Simulation summary

[r2SCANh] yttrium scandium indium nitride (Y2Sc5InN8) in P4/mmm, neutral indium-on-scandium antisite (In_Sc) (site 2 of 2), 32-atom cell: calculated widest gap near the Fermi level = 1.512 eV, calculated gap between filled and empty levels = 1.512 eV
[sX-LDA] ordered Sn0.25Si0.75 in Pmmn: calculated widest gap near the Fermi level = 0.510 eV, calculated gap between filled and empty levels = 0.510 eV
[HSE06 hybrid DFT] kesterite Cu2ZnSnSe4 in I-4, V substituting for Cu (site 1 of 2), 1 in 8 (remark: doubtful: the moment doesn't fit the electron count, so bands are partly filled on this k-mesh): calculated widest gap near the Fermi level = 0.682 eV, calculated gap between filled and empty levels = 0.000 eV, net spin moment of the cell = 3.25 μB, largest spin moment on one atom = 2.564 μB [experimental value: undoped Cu2ZnSnSe4 (I-4): band gap = 1.0 eV (direct)]
[HISS] tin zinc oxide (SnZnO2) in P-1, neutral vacancy on the zinc sublattice (V_Zn) (site 1 of 2), 32-atom cell: calculated widest gap near the Fermi level = 2.080 eV, calculated gap between filled and empty levels = 2.080 eV
[N12-SX] Ge1 In1 Sb1 Te4 in R3m: calculated widest gap near the Fermi level = 0.417 eV, calculated gap between filled and empty levels = 0.417 eV
[HSE06+SOC] I1 La1 Na2 O6 in R-3, gadolinium-for-lanthanum substitution (Gd_La), 1 in 7: calculated widest gap near the Fermi level = 4.404 eV, calculated gap between filled and empty levels = 4.404 eV, net spin moment of the cell = 6.951 μB, largest spin moment on one atom = 6.793 μB, largest orbital moment on one atom, in size = 0.011 μB
[LC-ωPBE] orthorhombic CaZrO3, strontium-for-zirconium substitution (Sr_Zr), 1 in 8 (remark: doubtful): calculated widest gap near the Fermi level = 7.768 eV
[HSE06 hybrid DFT] As1 B4 P1 Sb2 in I-42m: calculated widest gap near the Fermi level = 1.311 eV, calculated gap between filled and empty levels = 1.311 eV
[GGA-PBEsol] magnesium zinc gallium oxide (MgZnGa4O8) in C2/m: calculated widest gap near the Fermi level = 1.648 eV, calculated gap between filled and empty levels = 1.648 eV [experimental value: Zn0.5Mg0.5Ga2O4 (alloy, spinel, Fd-3m): optical gap = 4.75 eV (single crystal, pseudo-direct, optical absorption)]
[DFT-LDA] spinel GeCu2O4 (remark: doubtful): calculated widest gap near the Fermi level = 0.622 eV
[r2SCAN+D3(BJ)] Ag2 Ge1 Mg1 S4 in I-4, phosphorus-for-sulfur substitution (P_S), 1 in 16: calculated widest gap near the Fermi level = 1.079 eV, calculated gap between filled and empty levels = 0.449 eV
[DSH] Y3ScO6 in R-3: calculated widest gap near the Fermi level = 7.561 eV, calculated gap between filled and empty levels = 7.561 eV
[HSE06 hybrid DFT] chromium titanium oxide (Cr2TiO4) in Fddd, neutral vacancy on the chromium sublattice (V_Cr), 28-atom cell: calculated widest gap near the Fermi level = 1.945 eV, calculated gap between filled and empty levels = 1.945 eV, net spin moment of the cell = 2 μB, largest spin moment on one atom = 3.198 μB
[r2SCAN meta-GGA] C1 N1 in Pnnm: calculated widest gap near the Fermi level = 4.131 eV, calculated gap between filled and empty levels = 4.131 eV
[DD-RSH-CAM] Cs1 F6 Rb1 Te1 in P3: calculated widest gap near the Fermi level = 9.146 eV, calculated gap between filled and empty levels = 9.146 eV
[HSE06 hybrid DFT] potassium barium cadmium telluride (K2BaCd2Te4) in P-1: calculated widest gap near the Fermi level = 2.025 eV, calculated gap between filled and empty levels = 2.025 eV
[HSE06 hybrid DFT] potassium manganese sulfide (K2Mn3S4) in P2/c (remark: not the ground state): calculated widest gap near the Fermi level = 2.450 eV, calculated gap between filled and empty levels = 2.450 eV, largest spin moment on one atom = 4.468 μB
[HSE06 hybrid DFT] Pb4AsI5 in P-1, neutral Pb vacancy (next to 1 As and 5 I), 30-atom cell: calculated widest gap near the Fermi level = 1.077 eV, calculated gap between filled and empty levels = 0.000 eV
[HSE06+D3(BJ)] Ga6 S3 Se2 Te1 in P3m1, silicon-for-gallium substitution (Si_Ga) (site 5 of 6), 5.56% Si: calculated widest gap near the Fermi level = 1.321 eV, calculated gap between filled and empty levels = 0.000 eV, net spin moment of the cell = 1 μB, largest spin moment on one atom = 0.053 μB
[r2SCAN+rVV10] As2 Cs2 Ge1 in Ibam: calculated widest gap near the Fermi level = 1.167 eV, calculated gap between filled and empty levels = 1.167 eV
[DD-r2SCANH] hexagonal InGaO3 in P63/mmc: calculated widest gap near the Fermi level = 4.170 eV, calculated gap between filled and empty levels = 4.170 eV [experimental value: InGaO3 (β-Ga2O3 type, C2/m): band gap = 3.3 eV (approximate)]
[HSE06 hybrid DFT] cesium strontium fluoride (Cs2SrF4) in I4/mmm, thallium-for-cesium substitution (Tl_Cs), 1 in 10: calculated widest gap near the Fermi level = 6.655 eV, calculated gap between filled and empty levels = 6.655 eV
[HSE06 hybrid DFT] Mg2AlBiO6 in R3: calculated widest gap near the Fermi level = 3.611 eV, calculated gap between filled and empty levels = 3.052 eV
[HSE06 hybrid DFT] barium indium oxide (Ba2In2O5) in Pmm2, neutral vacancy on the oxygen sublattice (V_O) (site 2 of 4), 36-atom cell: calculated widest gap near the Fermi level = 0.819 eV, calculated gap between filled and empty levels = 0.736 eV [experimental value: Ba2In2O5 (Ima2): optical gap = 2.94 eV (at an unstated temperature, by diffuse reflectance spectroscopy, on a polycrystal)]
[HISS] ordered Sn0.125Ge0.125Si0.75 in Pmm2, carbon-for-germanium substitution (C_Ge), 1 in 4: calculated widest gap near the Fermi level = 0.833 eV, calculated gap between filled and empty levels = 0.833 eV
[r2SCAN meta-GGA] zircon-type HfSiO4: calculated widest gap near the Fermi level = 6.018 eV, calculated gap between filled and empty levels = 6.018 eV [experimental value: HfSiO4 (amorphous): band gap = 6.0 eV]
[GGA-PBEsol] Cd7 S4 Se3 in R3, zinc-for-cadmium substitution (Zn_Cd) (site 3 of 3), 1 in 14: calculated widest gap near the Fermi level = 0.317 eV, calculated gap between filled and empty levels = 0.317 eV
[HSE06+D3(BJ)] H4 Mg1 Na2 O8 S2 in P-1, selenium-for-oxygen substitution (Se_O) (site 4 of 4), 1 in 16: calculated widest gap near the Fermi level = 4.826 eV, calculated gap between filled and empty levels = 4.826 eV
[HSE06 hybrid DFT] LiCu3TiTe4 in P-43m: calculated widest gap near the Fermi level = 1.754 eV, calculated gap between filled and empty levels = 1.754 eV [experimental value: band gap = 1.34 eV (powder, diffuse reflectance)]
[GGA-PBEsol] scandium indium aluminum nitride (Sc3InAl2N6) in P2/m, neutral aluminum-on-scandium antisite (Al_Sc) (site 1 of 2), 24-atom cell: calculated widest gap near the Fermi level = 1.123 eV, calculated gap between filled and empty levels = 1.123 eV
[r2SCAN+D4] Zn4Se3Te in Pmm2, Br substituting for Te, 1 in 4: calculated widest gap near the Fermi level = 1.462 eV, calculated gap between filled and empty levels = 0.000 eV
[PBE0] braggite PdPt3S4: calculated widest gap near the Fermi level = 1.952 eV, calculated gap between filled and empty levels = 1.952 eV